Computed values

Zr4AuIn3 (P4/mmm) by r2SCAN+SOC => calculated energy band gap 0.00 eV
Mn2CoS2O4 (Cm), uniaxial strain ε = +1.6% along [010] by HSE06 => calculated energy band gap 0.00 eV
In3Al2GaN5As (Cm) by HSE06 => calculated energy band gap 0.00 eV
CBrN (P4/nmm), under 1 GPa by DD-PBE0 => calculated energy band gap 8.24 eV
Sr3PtAl2InSb2 (Amm2) by PBEsol => calculated energy band gap 0.00 eV
NaAlSiSe4 (I-4) by DSH+SOC => calculated energy band gap 4.40 eV
NbW3Se7Te (P3m1), ε = +3% along [1-100], all other strain components zero by HSE12 => calculated energy band gap 0.00 eV
Hg3Zn3Se4Te2 (P3m1), +3% biaxial strain in the (0001) plane, other dimensions held by r2SCAN => calculated energy band gap 0.00 eV
AgNCO (Pm), Pm configuration, 0% heteroatomic pairs by LDA => calculated energy band gap 0.00 eV
IrIn2 (Fddd), +3% biaxial strain in the (001) plane, other dimensions held by r2SCAN+SOC => calculated energy band gap 0.00 eV
ScRuSn5 (P4/mmm) by PBEsol+DMFT => calculated energy band gap 0.00 eV
scheelite-type CaMoO4 (I4_1/a) by HSE06 => calculated energy band gap 5.05 eV [experiment: band gap 4.5 eV (tetragonal scheelite, single crystal, optical absorption)]
Pb3Cd2S5 (I4/mmm), (100) in-plane biaxial strain of +0.75% by HISS+SOC => calculated energy band gap 0.80 eV
Pb2Se3 (R-3c), (0001) in-plane biaxial strain of -0.5% by HSE06 => calculated energy band gap 0.00 eV
La3AgO6 (P2/m), with the lattice vectors of La3CuO6 by PBEsol0 => calculated energy band gap 3.24 eV
Cd3MgSSe3 (P3m1) by HLE17 => calculated energy band gap 1.93 eV
Pd2Al (P63/mmc), on the lattice of Pd2Pb by rSCAN => calculated energy band gap 0.00 eV
hexagonal Sb2Te, uniaxial strain ε = +1.5% along [11-20] by LDA => calculated energy band gap 0.00 eV
CaSnS2 (R-3m) by PBEsol => calculated energy band gap 1.11 eV
ZrAs2O6F2 (P-3m1) by HSE06+D3 => calculated energy band gap 5.87 eV
Cd7BeS6Se2 (P3m1) by HSE06 => calculated energy band gap 1.70 eV
ordered In0.75Ga0.25Te (P3m1) by r2SCAN+D3(BJ) => calculated energy band gap 0.56 eV
Ti8Co7Ir (I4/mmm), at 8 GPa by PBEsol => calculated energy band gap 0.00 eV
ordered Y2S0.5Se2.5 (C2/m) by AM05 (remark: doubtful: the gap is so narrow that the bands may be crossed or inverted) => calculated energy band gap 0.04 eV